Simulation summary

At the HSE06@PBE level, trigonal LiNbO3 shows a calculated band gap Eg of 5.46 eV. In the lab, it shows a band gap of 4.0 eV (trigonal). At the rev-vdW-DF2 level, AlSb in P4/nmm shows an average volume per atom of 23.1 A^3/atom. In the lab, AlSb (F-43m) shows a volume of 28.86 Å³/atom (diffraction). According to DFT (LDA), Ag2GeO3 in No. 36 (remark: doubtful) has a near-Fermi-level density of states (DOS, window half-width ≈ 0.4 eV) of 0.071 states/eV per atom. According to DFT-PBEsol, Fe5Co2Pt2Pd in P4/mmm has an E_f of -0.08 eV per atom. At the DFT-PBE level, rock-salt CdTe in Fm-3m shows a near-Fermi-level density of states (DOS, window half-width ≈ 0.2 eV) of 0.444 states/eV per atom and an avg. Fermi velocity vF of 5.293 10⁵ m/s. At the DFT (LDA) level, Ba3Sn2 in No. 96 (-1.5% [001] uniaxial strain, lateral dimensions fixed) (remark: doubtful: the k-points may have missed a band edge, or a crossing of bands) shows a CBM effective mass of 1.02 m₀. According to DFT-r2SCAN, Sr2PdO3 in No. 71 (+1% strain applied along the [001] axis) has an average volume per atom of 15.2 A^3/atom. When unstrained Sr2PdO3 (Immm) is measured, the volume is 15.05 Å³/atom (diffraction). At the DFT-PBE level, GaAlAsSb in No. 160 shows a unit cell dimension a of 4.221 Å, a c-axis length of 20.73 Å, a mass per unit volume of 4.567 g/cm³, a mean distance to the closest neighbouring atom of 2.541 Å, a shortest bond length from Ga to its first coordination sphere of 2.495 Å and a longest center-to-vertex distance in the Ga coordination polyhedron of 2.626 Å. According to DFT-PBEsol, α-Mg3Sb2 (-0.8% strain applied along the [0001] axis) has an average volume per atom of 25.7 A^3/atom. When unstrained Mg3Sb2 (P-3m1) is measured, the volume is 26.18 Å³/atom (diffraction). According to PET-MAD-S 1.6 (machine-learned potential), WP in No. 187 has a bulk elastic modulus of 253 GPa. At the DFT-PBE level, Ni3Ga2Sb2 in No. 12 (-1.5% strain applied along the [100] axis) shows a calculated band gap Eg of 0.00 eV. At the PBE+D3 level, AgInSTe in No. 24 (-2.25% [010] uniaxial strain, lateral dimensions fixed) shows a calculated band gap Eg of 0.41 eV. At the DFT-PBE level, HfZrVNb2N5 in Imm2 shows a calculated band gap Eg of 0.00 eV. According to PET-OMat-S (machine-learned potential), Hf4ZrCN4 in No. 160 (+2.4% strain applied along the [1-100] axis) has an average volume per atom of 12.1 A^3/atom. According to PET-MAD-S 1.6+D3(BJ) (machine-learned potential), YSc2Al2N5 in R3m (-3% biaxial strain in the (0001) plane) has an average volume per atom of 10.0 A^3/atom. At the DFT-PBEsol level, TaRuRhCo in Pmmm shows an E_f of -0.33 eV per atom. At the DFT-PBEsol level, Cu2ScGaO4 in No. 164 (remark: without LO-TO splitting) shows a highest phonon wavenumber at q = 0 (without LO–TO splitting) of 744 1/cm. At the DFT-PBE level, TiNiCuGa in No. 99 shows an average volume per atom of 13.8 A^3/atom. At the HSE06@PBE level, Y2CdZrO6 in No. 14 shows a calculated minimum direct band gap of 3.450 eV. At the MACE-MPA-0 (machine-learned potential) level, Nb3MoS8 in R3m (remark: doubtful: it includes the strain energy of another functional's geometry) shows an E_f of -0.96 eV per atom. According to PET-OMat-S (machine-learned potential), Ba3B2P4 in No. 19 has an E_f of -0.71 eV per atom. At the DFT-PBE level, Rb2HfF6 in P-3m1 shows a static k value of 9.6. At the DFT (LDA) level, PdNi3Sn4 in No. 6 (under biaxial strain of +1% in the (100) plane) shows a near-Fermi-level density of states (DOS, window half-width ≈ 0.2 eV) of 0.282 states/eV per atom and a mean in-plane stress (negative in compression) of 0.925 GPa. At the DFT-PBE level, Cd2B2O5 in P-1 (+1.5% biaxial strain in the (010) plane) shows an average volume per atom of 12.4 A^3/atom. In the lab, unstrained Cd2B2O5 (P-1) shows a volume of 11.68 Å³/atom (293 K, diffraction). According to DFT-PBE, HfTi3N4 in No. 123 (under biaxial strain of +1% in the (001) plane) has a near-Fermi-level density of states (DOS, window half-width ≈ 0.2 eV) of 0.432 states/eV per atom, a total energy per atom referenced to zero strain of 3.760 meV per atom and a mean in-plane stress (negative in compression) of 6.065 GPa. According to DFT-PBEsol, CoAg2Cu in No. 25 has an average volume per atom of 13.9 A^3/atom. According to PBE0@PBE, Cs2RbF3 in I4/mmm (+1.2% biaxial strain in the (110) plane) has a calculated band gap Eg of 7.84 eV. At the LAK level, HfNb2TaC4 in R3m shows a calculated band gap Eg of 0.00 eV. At the DFT-PBEsol level, HfZr2Ti2N5 in No. 71 shows a calculated band gap Eg of 0.00 eV. According to DFT-r2SCAN, SiGe in No. 44 (under biaxial strain of -0.5% in the (010) plane) has a calculated minimum direct band gap of 0.558 eV. At the EAM (force field) level, Pd2CoNi in No. 156 shows a frequency of the lowest Γ-point optical mode (negative values denote imaginary frequencies) of 66.89 1/cm. At the DFT-PBE level, CuBiCl4 in Cmmm (remark: doubtful) shows an average volume per atom of 27.1 A^3/atom.